InVO4 (Cmcm), on the r2SCAN structure by HSE06 hybrid DFT → theoretical electronic band gap 4.71 eV
La4FeSb2Se10 (Pbcm) by revPBE+D3 (remark: D3 may have made this false) → Fe spin moment 3.04 Bohr magnetons
cubic strontium fluoride (Fm-3m) by r2SCAN-L → theoretical E_g (direct) 7.17 eV
cubic vacancy-ordered double perovskite rubidium hexaiodotellurate by r2SCAN0 → theoretical electronic band gap 2.55 eV; vs experiment: Rb2TeI6 (P4/mnc): optical gap 1.43 eV (optical)
C15 GdFe2 (Fd-3m) by rVV10 → magnetization M 1.33 μB per atom; vs experiment: saturation moment per atom 1.309 μB (polycrystal, 5 K, SQUID magnetometry)
hexagonal germania by HSE06+D3 → theoretical electronic band gap 5.57 eV; vs experiment: band gap 6.6 eV (hexagonal, quartz type)
orthorhombic lanthanum ferrite (Pnma) by HSEsol → theoretical E_g (direct) 3.54 eV
Hf3Si2 (P4/mbm) by vdW-DF-cx → a 6.994 angstrom, unit cell dimension c 3.615 angstrom; vs experiment: a = 6.988, c = 3.675 Å (X-ray diffraction)
HgIn2Te4 (I-42m), cell and ions relaxed in r2SCAN+rVV10 by AFQMC (remark: in a supercell of 7 atoms, carried to the infinite crystal by the RPA) → V/N 34.7 Å^3/atom; vs experiment: HgIn2Te4 (I-4): volume 33.81 Å³/atom (diffraction)
LGSe (Pna21) by revPBE → E_f -0.89 eV per atom
BaMn2As2 (I4/mmm) by DFT (PBE) → V/N 22.4 Å^3/atom
antifluorite Rb2O (Fm-3m) by vdW-DF3-opt2 → V/N 25.3 Å^3/atom; vs experiment: volume 25.52 Å³/atom (diffraction)
orthorhombic potassium sulphate by RPBE (remark: the highest polar mode's) → ω_TO(Γ) 1076 cm⁻¹
manganese aluminate spinel (Fd-3m) by vdW-DF-cx → theoretical E_g (direct) 2.44 eV
B1 titanium carbide by BLYP → E_f -0.81 eV per atom; vs experiment: formation enthalpy -184.5 kJ/mol, or -0.9561 eV/atom (298 K)
sodium beta-alumina (P63/mmc) by r2SCAN+D4 → E_f -3.26 eV per atom